Computed values

| Crystal | Space group | Case | Functional | Volume [A^3/atom] | measured |
|---|---|---|---|---|---|
| delafossite CuLaO2 | R-3m | -3% biaxial strain parallel to (11-20) | PET-MAD-S 1.6+D3(BJ) (machine-learned potential) | 17 | unstrained CuLaO2 (R-3m): volume = 18.10 Å³/atom (diffraction) |
| LuInH4F2 | I4/mmm | - | hybrid DFT (HSE06) | 17 | - |
| CaH2 | Fm-3m | +0.5% biaxial strain parallel to (001) | r2SCAN0 | 13 | unstrained CaH2 (Pnma): volume = 12.23 Å³/atom (293 K, diffraction) |
| Nb8Ni | Fmmm | at 4 GPa | GFN1-xTB (tight binding) | 18 | - |
| BrKO3 | P21/m | - | AM05 | 19 | BrKO3 (R3m): volume = 16.95 Å³/atom (diffraction) |
| Mg3Zn5S6Te2 | P3m1 | - | HISS+SOC | 23 | - |
| Mo3S8Zr | Imm2 | +1% biaxial strain parallel to (010) | rev-vdW-DF2 | 19 | - |
| MoSeTe | Pm | - | r2SCAN+D3(BJ) | 23 | - |
| C4Hf2ScV | P2/m | - | DFT-PBEsol | 11 | - |
| C2SSeY4 | R3m | - | DFT-PBEsol | 19 | - |
| PbYZn | P63/mmc | - | DFT-PBEsol | 23 | - |
| CoNbTaTi | F-43m | - | MACE-MPA-0 (machine-learned potential) | 16 | - |
| K2Ge2Se5 | P21/c | - | r2SCAN+rVV10 | 31 | volume = 31.09 Å³/atom (100 K, diffraction) |
| Br3PbTl | R-3c | - | DFT (r2SCAN) | 38 | - |
| As2Ca4ClI | R3m | R3m atomic arrangement with 10% mixed pairs | DFT (r2SCAN) | 29 | - |
| C4H3Cl2NS | P21/c | at 6 GPa | rVV10 | 11 | C4H3Cl2NS (P21/c) at ambient pressure: volume = 15.05 Å³/atom (293 K, diffraction) |
| Co2GeSiTi2 | Pmc21 | Pmc21 atomic arrangement with 67% mixed pairs | PET-OMat-S (machine-learned potential) | 13 | - |
| AsB4NP2 | Pmm2 | P = 2 GPa | DFT (LDA) | 13 | - |
| NbO10Ta3 | P1 | +3% uniaxial deformation along [100] | DFT (r2SCAN) | 12 | - |
| Co4GeMn2Si | P4/mmm | - | SevenNet-0 (machine-learned potential) | 11 | - |
| CdZn3S2Se2 | Pmm2 | - | DFT (r2SCAN) | 22 | - |
| Ca2Se4Ti | Cmmm | - | DFT (r2SCAN) | 27 | - |
| fcc Ar | Fm-3m | P = 4 GPa | HSE06+D3 | 27 | - |
| Al5Rh4Ti | P4/mmm | -0.75% biaxial strain parallel to (001) | MS-B86bl | 14 | - |